First-principles data

* TiSn2O6 [P-31m, trigonal], P-31m-ordered, unlike-pair fraction 33%: DFT-PBEsol (remark: doubtful: a label or description may not fit the structure that was computed) energy relative to the P-31m order with 67% unlike pairs -60.45 meV/atom
* L12 CoPt3: r2SCAN+rVV10 (remark: doubtful: the run may have ended in a false, metastable or unconverged electronic or spin state) density of states within about 0.2 eV of the Fermi level 1.365 states/eV per atom, mean Fermi velocity 3.034 10⁵ m/s, spin polarisation near the Fermi level -57.06 %, largest spin moment on one atom 2.229 μB [experiment: ordered moment 1.64 μB (for Co, polarized neutron diffraction)]
* Pd4NiCuSn2 [Pmmm], +3% shear strain between [010] and [001]: DFT-r2SCAN mean distance to the nearest neighbour 2.688 Å, shortest distance from Ni to its first shell of neighbours 2.653 Å, longest distance from Ni to its first shell of neighbours 2.802 Å
* Pb3CdSe4 [I4/mmm]: DFT (LDA) volume 26.0 Å³/atom
* Mg4ZnS5 [R3m]: vdW-DF2 volume 23.9 Å³/atom
* Mg2GaO4 [I4/mmm]: optPBE-vdW density of states within about 0.2 eV of the Fermi level 0.718 states/eV per atom
* In3GaP3Sb [Cm], +3% uniaxial strain along [010]: DFT-HSE06 theoretical smallest direct gap 0.430 eV
* LuF3 [Pmmn, orthorhombic]: DFT-r2SCAN (remark: doubtful) hole mass (harmonic mean over directions) 2.001 m_e
* Ti6PtIn [Pm-3, cubic], at a pressure of 3 GPa: DFT-HSE06 volume 16.4 Å³/atom
* CuPtCo2O4 [P2/m, monoclinic]: DFT-PBEsol theoretical band gap 0.00 eV
* ScAu6Zn [P4/mmm, tetragonal]: SevenNet-l3i5 (machine-learned potential) (remark: without LO-TO splitting) highest zone-center phonon 182 cm-1
* Zn2SiTe4 [I-42m, tetragonal]: MACE-MPA-0 (machine-learned potential) formation energy -0.30 eV/atom